Simulation summary

| Crystal | Symmetry | experiment | Method | Volume [Å³ per atom] |
|---|---|---|---|---|
| KBa2LaPd4 | P21/m | - | r2SCAN | 29 |
| BaCaScGaSnO3 | P4/nmm | - | r2SCAN | 18 |
| B4As4S7 | P-1 | - | r2SCAN+rVV10 | 20 |
| LuRu2Si2 | I4/mmm | volume = 16.06 Å³/atom (diffraction) | r2SCAN | 16 |